Simulation summary

formula, space group, case, functional, theoretical minimum direct band gap [eV], experiment
Ga5Al3P4As4, Cm, -, PBEsol, 1.421, -
WMoS3Te, P3m1, "-4.5% biaxial strain in the (0001) plane, other dimensions held", HSE06@PBE, 1.405, -
Mg3ZnCd2S3Se3, Cm, +1.5% uniaxial strain along [010], HSE06@PBE, 2.593, -
LaLuAl2O6, P4/mmm, at 2.5 GPa, HSE06@PBE, 5.475, -
In2SeS, -, "sheet, +1.2% uniaxial strain along a shortest lattice vector", PBE+D3, 1.542, -
KInSe2, I-42d, -, HSE06@PBE, 2.119, "KInSe2 (C2/c): band gap 2.71 eV (film, UV/visible spectroscopy)"
Ba3ZrTi2O9, P4/mmm, -2.4% biaxial strain in the (001) plane, PBEsol, 1.948, -
boron nitride, "Fmm2, No. 42", "ε_[001] = -2%, uniaxial", HSE06@PBE, 5.985, "BN (hexagonal layered, P63/mmc): smallest direct gap 6.36 eV (film, 300 K, photocurrent excitation spectroscopy)"